First-principles data

Formula & Space group & Case & Functional & Remark & Result & experiment \\
\hline
RbTlAu2I4 & I222 & - & rev-vdW-DF2 & - & theoretical band gap 2.05 eV & - \\
Mo2VSi6 & No. 21 & on the lattice of Ti2VSi6 & HSE06 & - & average DOS within approximately ±0.2 eV of the Fermi level 0.244 states/eV per atom & - \\
ZrSnPtS6 & No. 8 & - & r2SCAN+D3(BJ) & - & electron effective mass 1.02 m_e & - \\
V8NiPd & Cmmm & - & r2SCAN & - & average volume per atom 13.2 A^3/atom & - \\
RbCl2F & No. 123 & +1% uniaxial strain along [100] & LDA & without LO-TO splitting & highest optical phonon frequency at Γ 452 cm^-1 & - \\
HfTa & No. 227 & - & HSE06 & - & theoretical band gap 0.00 eV & - \\
Ba2STe & No. 160 & - & PBEsol & without LO-TO splitting & highest optical phonon frequency at Γ 181 cm^-1 & - \\
Mg6TiO8 & Fm-3m & +1.5% uniaxial strain along [001] & HSE06 & - & theoretical direct gap E_g,dir 5.578 eV; E_strained − E_unstrained 1.370 meV/atom; axial stress under uniaxial loading (tensile positive) 2.884 GPa & - \\
Co2NiPt2Cu & No. 139 & - & HSE06 & - & net magnetization 1.00 μ_B/atom & - \\
Hf2ZrMoC4 & Pmmm & on the lattice of Ti2ZrMoC4 & BEEF-vdW & - & average DOS within approximately ±0.2 eV of the Fermi level 0.348 states/eV per atom & - \\
Ba3Zn2P4 & No. 12 & - & B3LYP & - & theoretical band gap 0.75 eV & - \\
α-PbO2-type titania & - & -1% biaxial strain in the (001) plane & r2SCAN & - & minimum optical phonon frequency ω_min at the Γ point (imaginary modes negative) 153.2 cm^-1; mean high-frequency relative permittivity 6.725; long-wavelength refractive index n_∞ averaged over polarisation directions 2.593 & unstrained TiO2 (anatase, I41/amd): refractive index 2.52; unstrained TiO2 (rutile, P42/mnm): electronic permittivity 7.33 (low temperature) \\
Sc3InGa2N6 & No. 156 & - & PBEsol & - & average volume per atom 10.8 A^3/atom & - \\
zinc blende boron phosphide & - & - & PBEsol+D3(BJ) & without LO-TO splitting & highest optical phonon frequency at Γ 828 cm^-1 & highest zone-centre phonon 794 cm⁻¹ (zinc blende, 300 K, Raman scattering) \\
SiC & Cmmm & - & r2SCAN+D3(BJ) & - & average volume per atom 14.3 A^3/atom & SiC (R3m): volume 10.34 Å³/atom (diffraction) \\
BaSrO4 & Cmmm & - & r2SCAN & - & reciprocal of the direction-averaged inverse hole effective mass 2.643 m_e & - \\
Pt2IBr3 & No. 1 & -2% biaxial strain in the (001) plane & r2SCAN & - & low-frequency dielectric constant 6.8 & - \\
Ta10VCr & No. 12 & - & r2SCAN & without LO-TO splitting & highest optical phonon frequency at Γ 226 cm^-1 & - \\
TiWC & I41md & - & r2SCAN & - & enthalpy of formation -0.48 eV atom⁻¹ & - \\
Sr2BiSbO6 & No. 148 & at 4 GPa & GW (G0W0 from HSE06) & - & theoretical direct gap E_g,dir 4.840 eV & - \\
monoclinic RbCN & Cc & - & PBEsol & - & crystallographic density D_x 2.376 g/cc; mean distance to the closest neighbouring atom 1.777 Å; ⟨d⟩ from the Rb site to its 6 NNs 3.081 Å & RbCN (cubic, Fm-3m): density 2.32 g/cm³ \\
Ca2LaP2 & No. 166 & - & rVV10 & - & second-order elastic constant C33 37.85 GPa; second-order elastic constant C44 2.93 GPa; Voigt-Reuss-Hill Poisson ratio ν_VRH 0.327 & - \\
AlAsSiS & No. 156 & - & TASK & - & reciprocal of the direction-averaged inverse hole effective mass 0.590 m_e & - \\
LiCaRuGa3 & No. 160 & - & PET-OMat-S (machine-learned potential) & - & highest Γ-point phonon frequency of the simulation cell 338.0 cm^-1; mixing energy relative to Ca2RuGa3 and Li2RuGa3 in the R-3m structure -10.96 meV/atom & - \\